SO3 (P21/c): theory against experiment

### Density
| source | value | notes |
|---|---|---|
| r2SCAN+D3(BJ) | 2.563 g/cm³ | calculated |
| r2SCAN+rVV10 | 2.62 g/cm³ | calculated |
| r2SCAN+D4 | 2.56 g/cm³ | calculated |
| expt. | 2.42 g/cm³ | asbestos-like form |

### Formation energy
| source | value | notes |
|---|---|---|
| r2SCAN+rVV10 | -1.164 eV/atom | calculated |
| r2SCAN+D4 | -1.15 eV/atom | calculated |
| expt. | -454.51 kJ/mol, or -1.1777 eV/atom | formation enthalpy, beta |
| expt. | -454.5 kJ/mol, or -1.178 eV/atom | formation enthalpy, β, 298 K |
| expt. | -105.2 kcal/mol, or -1.14 eV/atom | formation enthalpy, β |
| expt. | -449.6 kJ/mol, or -1.165 eV/atom | formation enthalpy, β, single crystal, 298 K |

### Volume
| source | value | notes |
|---|---|---|
| optPBE-vdW | 13.42 Å³/atom | calculated |
| SevenNet-0+D3(BJ) (machine-learned potential) | 13.53 Å³/atom | calculated |
| r2SCAN+D3(BJ)+SOC | 12.97 Å³/atom | calculated |
| rev-vdW-DF2 | 13.11 Å³/atom | calculated |
| PET-OMAD-S+D3(BJ) (machine-learned potential) | 13.31 Å³/atom | calculated |
| optB88-vdW | 12.39 Å³/atom | calculated |
| PET-OMat-S+D3(BJ) (machine-learned potential) | 13.52 Å³/atom | calculated |
| BEEF-vdW | 14.25 Å³/atom | calculated |
| r2SCAN+rVV10 | 12.7 Å³/atom | calculated |
| optB86b-vdW | 12.96 Å³/atom | calculated |
| SevenNet-l3i5+D3(BJ) (machine-learned potential) | 13.65 Å³/atom | calculated |
| rVV10 | 13.22 Å³/atom | calculated |
| r2SCAN+D4 | 13 Å³/atom | calculated |
| r2SCAN+D3(BJ) | 12.63 Å³/atom | calculated |
| expt. | 13.78 Å³/atom | diffraction |